Computed values

Formula  Symmetry  System  Method  Remark  Result  experiment
Hg2BeTe3  I4/mmm  -  PBEsol  -  lowest optical phonon at the zone centre (negative if imaginary) -265.7 cm⁻¹  -
CoB  No. 62  +1.5% (100) biaxial strain  PET-MAD-S 1.6 (machine-learned potential)  -  volume 7.7 Å³ per atom  unstrained CoB (Pnma): volume 7.86 Å³/atom (diffraction)
AlKTe2  No. 140  -  r2SCAN  -  transverse speed of sound in a polycrystal 1.850 km/s; elastic Debye temperature 190.7 K  -
AsOF  No. 9  +1% (100) biaxial strain  PBEsol+D3(BJ)  -  hole mass (harmonic mean over directions) 1.671 m_e  -
SnY4Mg3  No. 166  uniaxial strain ∥ [11-20]: -2.4%, transverse dimensions constant  HSE06  -  calculated band gap 0.00 eV  -
A15 AuV3  No. 223  -  r2SCAN  -  energy of formation -0.07 eV per atom  -
IrAlO4  I41md  at 2.5 GPa  r2SCAN  -  volume 9.7 Å³ per atom  -
Zr2LaNaO6  No. 15  -  MACE-MPA-0 (machine-learned potential)  -  volume 17.5 Å³ per atom  -
Sc5BiTe4  Immm  -  r2SCAN  -  energy of formation -1.21 eV per atom  -
tetragonal perovskite RuSrO3  No. 140  at 1.5 gigapascals  BEEF-vdW  -  volume 12.5 Å³ per atom  RuSrO3 (Pnma) at ambient pressure: volume 12.08 Å³/atom (diffraction)
Ta5V3N6  C2/m  -  PET-OMat-S (machine-learned potential)  without LO-TO splitting  top optical phonon 653 cm⁻¹  -
TiZrCN  R3m  -1.6% uniaxial strain along [1-100]  PBEsol+DMFT  -  calculated band gap 0.00 eV  -
C6Cl4O2  P21/c  +0.75% biaxial strain in the (001) plane  rVV10  -  calculated band gap 1.24 eV  -
TiMnF6  No. 2  -1% (010) biaxial strain  PBEsol  doubtful  mean electron mass 3.10 electron masses  -
Ta5VPt2  P-4m2  spins alternating (100) planes  TM  -  density of states within about 0.4 eV of the Fermi level 1.015 states/eV per atom; largest spin moment on one atom 0.470 μB  -
AgCo7  No. 187  -1.2% [11-20] uniaxial strain  EAM (force field)  -  energy relative to the unstrained cell 0.749 meV/atom; uniaxial stress, positive in tension -1.731 GPa  -